Q: What does rVV10 give for an isolated sheet of MnC2O6 in R-3 (2 layers)?
A: The hole eff. mass (directional harmonic avg.) is 1.374 mₑ and the largest local spin magnetic moment μ_spin is 2.570 μ_B.

Q: What does HSE06 give for the Ba2Mg6In(1 0 0) surface in C2/m (5.3 Å film)?
A: The electronic DOS in a window of about ±0.2 eV centered on the Fermi energy is 0.708 states/eV per atom.

In experiments on undoped ZnMoO4 (wolframite, P2/c), the band gap is 3.22 eV.
Task: estimate the HSE06 result for Zn-site vanadium in zinc molybdate (ZnMoO4) in P2/c (1 in 4).
Answer: calculated max. energy gap near EF 2.323 eV, calculated energy separation between the highest filled and lowest empty states 0.659 eV, M_tot per cell 3 μ_B and largest local spin magnetic moment μ_spin 2.021 μ_B

Q: What does r²SCAN+rVV10 give for Ti-site Ge in antiferrodistortive STO (1 in 8)?
A: The substitution energy E_sub is 4.71 eV.

Q: What does HSE06 give for a (110)-cut slab of TaPd2Zn (about 8 Å thick, with Co for the outermost Pd)?
A: The electronic DOS in a window of about ±0.2 eV centered on the Fermi energy is 0.410 states/eV per atom, the degree of spin polarisation around EF is 19.34 % and the largest local spin magnetic moment μ_spin is 1.897 μ_B.

Q: What does r²SCAN+rVV10 give for a neutral Cr vacancy in NbWCr2 in P4/mmm (32-atom cell)?
A: The electronic DOS in a window of about ±0.4 eV centered on the Fermi energy is 0.705 states/eV per atom.

Task: estimate the PET-OMat-S (machine-learned potential) result for ScIn2CrO6 in R3.
Answer: volume 12.1 Å³/atom

Q: What does r2SCAN give for Rb2TiBrCl5 in I4mm?
A: The bulk modulus B0 is 15 GPa.

Q: What does LDA give for Ge-site Sn in Ti5Ge3 in P-31m (1 in 18) (remark: doubtful: it includes the strain energy of another functional's geometry)?
A: The substitution energy E_sub is 1.22 eV.

Q: What does r²SCAN+SOC give for the MgYAu2(10-10) surface in P6_3/mmc (12.0 Å film) (remark: doubtful: it includes the strain energy of another functional's geometry)?
A: The γ_surf is 1.49 J/m^2.

Task: estimate the EV93 result for a sheet of Sb2S3 in P21/m (2 layers).
Answer: IP 4.73 eV

Q: What does PBEsol give for Ta6FeIr in Pm-3?
A: The electronic DOS in a window of about ±0.4 eV centered on the Fermi energy is 0.623 states/eV per atom, the modulus of rigidity (Hill average) is 118.8 GPa, the E_VRH is 307.4 GPa, the elastic tensor component C11 is 493.3 GPa, the elastic tensor component C12 is 124.5 GPa and the elastic tensor component C44 is 87.93 GPa.

Task: estimate the MACE-MPA-0 (machine-learned potential) result for Y8CoCu3S4 in Cm.
Answer: vt (polycrystal) 2.771 km/s and θD from elastic constants 330.4 K

Q: What does SevenNet-0 (machine-learned potential) give for Na substituting for Zr (14-fold site) in Zr3Pt5 in P4/mmm (1 in 12)?
A: The substitution energy E_sub is 2.09 eV.

Task: estimate the HSE06 result for Sn-site Ge in LaIr2SnSb in Cmme (1 in 6).
Answer: substitution energy E_sub -0.20 eV

Task: estimate the PBEsol result for the Sc4CoCu3(1 1 0) surface in P4/mmm (6.7 Å film).
Answer: electronic DOS in a window of about ±0.2 eV centered on the Fermi energy 0.918 states/eV per atom and largest local spin magnetic moment μ_spin 0.000 μ_B

When bulk La2CrO6 (C2/c) is measured, the band gap is 2.39 eV (powder, diffuse reflectance absorption edge).
Q: What does HSE06 give for the La2CrO6(0 0 1) surface in C2/c (4.0 Å film)?
A: The calculated bandgap is 4.05 eV.

Q: What does r2SCAN give for Zr-site Au in m-zirconium dioxide (1 in 8)?
A: The substitution energy E_sub is 12.87 eV.

Q: What does PBEsol give for the (11-20) surface of potassium chromium disulfide (KCrS2) in P-3m1 (3.6 Å film)?
A: The E_vac − EF is 3.34 eV.

Task: estimate the HSE06 result for an isolated sheet of lithium fluorosulfonate (LiSO3F) in C2/m (1 layer) (remark: doubtful: it includes the strain energy of another functional's geometry).
Answer: heat of formation -1.94 eV atom⁻¹

Q: What does r²SCAN+D3(BJ) give for Sb-site Sn (next to 4 In) in In3Ga3As4Sb2 in Pmm2 (1 in 4)?
A: The calculated energy separation between the highest filled and lowest empty states is 0.000 eV.

Q: What does PBEsol give for Nb substituting for Hf (site 1 of 2) in Hf4ZnC2Sb in P-6m2 (1 in 16)?
A: The electronic DOS in a window of about ±0.4 eV centered on the Fermi energy is 0.481 states/eV per atom.

Task: estimate the PBEsol result for Pd6AlSn2 in P-62m.
Answer: volume 16.0 Å³/atom

Task: estimate the rev-vdW-DF2 result for an isolated sheet of Hf4SnS10 in C2/m (1 layer).
Answer: hole eff. mass (directional harmonic avg.) 0.357 mₑ